DFT results

Compound, Symmetry, observed, Functional, Cell volume per atom [Å^3/atom]
rock-salt PbTe, Fm-3m, volume 29.18 Å³/atom (diffraction), PBE, 35.3